Experimentally, C2H6O6 (P21/c) at ambient pressure has a highest zone-centre phonon of 3498 cm⁻¹ (295 K, polarized infrared reflectance). PET-MAD-S 1.6+D3(BJ) (machine-learned potential) gives C2H6O6 (space group #14) (under 6 GPa pressure) (remark: without LO-TO splitting) a maximum zone-center phonon frequency (no LO-TO splitting) of 3132 cm⁻¹. MACE-MPA-0 (machine-learned potential) predicts that TiV5Mo2 (space group I4/mmm) (remark: without LO-TO splitting) has a maximum zone-center phonon frequency (no LO-TO splitting) of 275 cm⁻¹. PET-OMAD-S (machine-learned potential) gives Nb8In (space group #139) (remark: without LO-TO splitting) a maximum zone-center phonon frequency (no LO-TO splitting) of 197 cm⁻¹. GGA-PBEsol gives Ti2CrN3 (space group I4/mmm) (remark: without LO-TO splitting) a maximum zone-center phonon frequency (no LO-TO splitting) of 644 cm⁻¹. GGA-PBEsol gives Ti6Sc2N (space group P-3m1) (remark: without LO-TO splitting) a maximum zone-center phonon frequency (no LO-TO splitting) of 582 cm⁻¹. r²SCAN gives HgPbSe (space group #156) (remark: without LO-TO splitting) a maximum zone-center phonon frequency (no LO-TO splitting) of 132 cm⁻¹. PET-MAD-S 1.6 (machine-learned potential) predicts that KNa2VO4 (space group I-42m) (remark: without LO-TO splitting) has a maximum zone-center phonon frequency (no LO-TO splitting) of 820 cm⁻¹. MACE-MPA-0 (machine-learned potential) gives Ni3O8 (space group #148) (remark: without LO-TO splitting) a maximum zone-center phonon frequency (no LO-TO splitting) of 951 cm⁻¹. MACE-MPA-0 (machine-learned potential) predicts that Mn4FeGe (space group #65) (remark: without LO-TO splitting) has a maximum zone-center phonon frequency (no LO-TO splitting) of 226 cm⁻¹. PET-OMat-S (machine-learned potential) gives Sc2MnCuC (space group #123) (remark: not the ground state; without LO-TO splitting) a maximum zone-center phonon frequency (no LO-TO splitting) of 760 cm⁻¹. GGA-PBEsol predicts that TaNb2VN4 (space group #25) (remark: without LO-TO splitting) has a maximum zone-center phonon frequency (no LO-TO splitting) of 660 cm⁻¹. GGA-PBEsol gives GaBN2 (space group P-4m2) (remark: without LO-TO splitting) a maximum zone-center phonon frequency (no LO-TO splitting) of 933 cm⁻¹. MACE-MPA-0 (machine-learned potential) predicts that Lu2Cu2SrPbTe6 (space group #38) (remark: without LO-TO splitting) has a maximum zone-center phonon frequency (no LO-TO splitting) of 146 cm⁻¹. SevenNet-0 (machine-learned potential) predicts that RbTlSc2Te4 (space group #187) (remark: without LO-TO splitting) has a maximum zone-center phonon frequency (no LO-TO splitting) of 198 cm⁻¹. SevenNet-0 (machine-learned potential) predicts that Li2PbNb2O7 (space group #139) (remark: without LO-TO splitting) has a maximum zone-center phonon frequency (no LO-TO splitting) of 763 cm⁻¹. HSE06+D3(BJ) predicts that C20H16Cl4Cu4As4 (space group P-1) (remark: without LO-TO splitting) has a maximum zone-center phonon frequency (no LO-TO splitting) of 3228 cm⁻¹.